1. elemental iron (space group Im$\bar{3}$m), Fmmm symmetry prior to relaxation: PBEsol net magnetic moment μ 2.17 μB/atom; vs observed: saturation moment per atom = 2.22 μB (from saturation magnetisation)
2. hexagonal molybdenum monophosphide: PBE lattice parameter a 3.240 Å, lattice constant c 3.193 Å, ρ 7.262 g/cm3, mean NN distance 2.459 Å, min. P–1NN distance 2.459 Å, largest P–ligand distance in the first coordination shell 2.459 Å; vs observed: a = 3.23, c = 3.207 Å (WC type, hexagonal), density = 7.34 g/cm³ (hexagonal, 298 K)
3. K$_{2}$TaSbO$_{6}$ (space group P4/mmm): PBE Hill shear modulus 117.0 GPa, Young's modulus (Voigt–Reuss–Hill average) 283.5 GPa, elastic stiffness coefficient c$_{11}$ 366.0 GPa, elastic stiffness coefficient c$_{12}$ 63.86 GPa, elastic stiffness coefficient c$_{13}$ 62.55 GPa
4. RbOH (space group Cmcm), +3% shear strain between [010] and [001]: optB86b-vdW computed minimum direct band gap 3.254 eV
5. ordered Sn$_{0.2}$Ge$_{0.1}$Si$_{0.7}$ (space group R3m): WC density of electronic states g(E) within roughly 0.2 eV on either side of the Fermi level 0.086 states/eV per atom
6. VSn$_{2}$S$_{6}$ (space group P$\bar{3}$m1), uniaxially strained by +3% along [0001], zero transverse strain: LDA net magnetic moment μ 0.11 μB/atom
7. rutile titanium(IV) oxide, at a pressure of 6 GPa: LDA volume per atom 9.8 Å³ per atom; vs observed: TiO2 (P42/mnm) at ambient pressure: volume = 10.41 Å³/atom (diffraction)
8. ordered Sn$_{0.75}$Si$_{0.25}$O$_{2}$ (space group Immm): r2SCAN electron effective mass m* 0.25 m₀
9. zinc silicon nitride (space group R3m), (0001) biaxial strain, ε = -1.6%: HSE06@PBE computed energy band gap 2.33 eV
10. CsCl-type CoFe, at a pressure of 7.5 GPa: PW91 net magnetic moment μ 2.24 μB/atom; vs observed: CoFe (CsCl type (B2), Pm-3m) at ambient pressure: saturation moment per atom = 2.35 μB (atomically ordered)
11. HfTi$_{2}$N$_{3}$ (space group Immm): rev-vdW-DF2 density of electronic states g(E) within roughly 0.2 eV on either side of the Fermi level 0.415 states/eV per atom
12. manganous sulfide (space group I$\bar{4}$m2): PET-OMat-S (machine-learned potential) (remark: doubtful) volume per atom 22.6 Å³ per atom; vs observed: MnS (F-43m): volume = 21.95 Å³/atom (diffraction)
13. ordered BiSbS$_{1.5}$Te$_{1.5}$ (space group Cm), ε_[010] = -1.5%, uniaxial: PBE+D3(BJ) largest Bi–ligand distance in the first coordination shell 3.205 Å, average lateral strain 0.490 %
14. Sr$_{2}$ZrSnO$_{6}$ (space group P4/mcc): r2SCAN ρ 5.853 g/cm3, mean NN distance 2.176 Å, lattice parameter a 5.730 Å, lattice constant c 8.315 Å
15. MoTaS$_{3}$Se (space group P$\bar{6}$m2): PBE (remark: doubtful: it includes the strain energy of another functional's geometry) ΔE$_{f}$ -0.86 eV atom⁻¹
16. TiAg (space group Pm-3m): MACE-MPA-0 (machine-learned potential) volume per atom 17.8 Å³ per atom; vs observed: TiAg (P4/mmm): volume = 17.17 Å³/atom (diffraction)